Calculated properties

When UAlBa2O6 (space group Fm-3m) (pH: 7) is calculated with a Pourbaix diagram (r2SCAN+U, with tabulated energies of ions and oxides), the thermodynamic driving force for aqueous decomposition at pH 7 and a potential of 1.23 V is 0.29 eV/atom and the proportion of atoms other than O and H forming aqueous or gaseous species at 1.23 V and pH 7 is 50 %.

We ran hybrid DFT (HSE06) on NaSbSe2 (space group Cc) and found that its theoretical lowest direct bandgap is 1.31 eV. Experimentally, NaSbSe2 (Fm-3m) has a band gap of 1.3 eV (298 K, approximate).

We ran r2SCAN+U on KCuNiF6 (space group R-3m) and found that its theoretical VBM–CBM gap is 0.74 eV.

We ran DFT (r2SCAN) on Ru3VH3 (space group P3m1) and found that its E_f is -0.07 eV/atom.

We ran r2SCAN+rVV10 on InBa2LiS4 (space group I-4) and found that its average volume per atom is 26.2 Å³/atom.

We ran DFT (PBEsol) on copper divanadate (Cu2V2O7) (space group C2/m) and found that its E_f is -1.69 eV/atom.

We ran spin-polarised G₀W₀@HSE06 on Co2F3 (space group R-3c) (start: HSE06) and found that its E(lowest unoccupied d) − E_CBM (G₀W₀/HSE06) is 1.50 eV.

When ZrFeCl6 (space group P312) is calculated with r2SCAN+U, the E_f is -1.76 eV/atom.

When Sn2Ga3Ni5 (space group Cmcm) is calculated with DFT (r2SCAN), the magnetization M is 0.00 Bohr magnetons per atom.

When antifluorite K2Se (space group Fm-3m) is calculated with DFT (PBE), the calculated density is 2.25 g/cc, the decomposition energy (negative if stable) is -185 meV/atom and the cohesive energy per atom is 2.56 eV/atom. In the lab, it shows a density of 2.29 g/cm³ (cubic, 298 K) and a cohesive energy of 2.7 eV per atom (heats of formation).

When AlBaBO4 (space group R3) is calculated with DFT (r2SCAN), the shear modulus is 54.6 GPa and the Young's modulus of elasticity is 140 GPa.

We ran DFT (r2SCAN) on PdAgF3 (space group Pm-3m) and found that its average volume per atom is 14.9 Å³/atom.

When InMgPTe (space group Cc) is calculated with HSEsol, the theoretical lowest direct bandgap is 2.19 eV and the calculated density is 4.29 g/cc.

We ran r2SCAN+U on NiSr2SbO6 (space group I4/m) and found that its theoretical VBM–CBM gap is 0.34 eV.

We ran DFT (r2SCAN) on filled skutterudite Fe4NdP12 and found that its average volume per atom is 13.9 Å³/atom. In experiments on it, the volume is 14.00 Å³/atom (diffraction).

We ran hybrid DFT (HSE06) on Ni5V2O10F2 (space group C2) and found that its theoretical lowest direct bandgap is 2.08 eV.

We ran r2SCAN+U on Fe2K2O5 (space group C2/m) and found that its largest atomic magnetic moment is 2.96 μB, its magnetic polarization J is 0.00 T and its energy advantage of parallel spin alignment over the best alternative arrangement is -91 meV per magnetic atom.

When lithium manganese dioxide (LiMnO2) (space group C2/c) is calculated with hybrid DFT (HSE06), the theoretical lowest direct bandgap is 3.08 eV.

When NbAl2LaBa2O9 (space group P-3m1) is calculated with the RPA on formation and cohesion (on PBEsol's orbitals), the formation energy in the random phase approximation is -3.28 eV/atom.

When α-beryllium dihydride is calculated with the RPA on formation and cohesion (on PBE's orbitals), the RPA cohesive energy is 2.74 eV/atom and the formation energy in the random phase approximation is -0.11 eV/atom. Experimentally, BeH2 (phase not stated) has a formation enthalpy of -19 kJ/mol (298 K).

When zinc molybdenum oxide (ZnMoO4) (space group I41/a) is calculated with DFT (r2SCAN), the E_f is -1.90 eV/atom. As measured, ZnMoO4 (P-1) has a formation enthalpy of -1139.7 kJ/mol, or -1.9687 eV/atom.

When Mn2OF3 (space group Imma) is calculated with r2SCAN+U, the average volume per atom is 11.9 Å³/atom.

When Sn2NaCsSe5 (space group Cc) is calculated with r2SCAN+rVV10, the average volume per atom is 30.9 Å³/atom.

We ran DFT (r2SCAN) on Pd2CaKH6 (space group Fm-3m) and found that its magnetization M is 0.00 Bohr magnetons per atom.

We ran DFT (r2SCAN) on Re2GaAlGe2 (space group P4/nmm) and found that its average volume per atom is 14.4 Å³/atom.

When Ti2PoO6 (space group P-31m) is calculated with DFT (r2SCAN), the calculated density is 6.22 g/cc, the decomposition energy (negative if stable) is 3 meV/atom and the cohesive energy per atom is 5.75 eV/atom.

We ran DFT (r2SCAN) on GaTlO2 (space group Ima2) and found that its magnetization M is 0.00 Bohr magnetons per atom.

We ran hybrid DFT (HSE06) on zinc germanium dinitride (ZnGeN2) (space group I-42d) and found that its theoretical VBM–CBM gap is 3.04 eV. When ZnGeN2 (Pna21) is measured, the band gap is 3.2 eV (powder, diffuse reflectance at room temperature).

We ran DFT (r2SCAN) on LuGdS3 (space group Pnma) and found that its theoretical VBM–CBM gap is 2.30 eV.

We ran DFT (PBE) on cubic terbium dihydride (remark: 4f moments left out) and found that its magnetization M is 0.00 Bohr magnetons per atom.

When PbS (space group P63/mmc) is calculated with DFT (PBE), the calculated density is 6.02 g/cc, the decomposition energy (negative if stable) is 75 meV/atom and the cohesive energy per atom is 3.48 eV/atom. In experiments on PbS (Fm-3m), the cohesive energy is 570 kJ/mol (heats of formation). In experiments on PbS (phase not stated), the density is 7500 kg/m³ (cubic).

We ran r2SCAN+rVV10 on Na2ZnSiS4 (space group I-4) and found that its magnetization M is 0.00 Bohr magnetons per atom.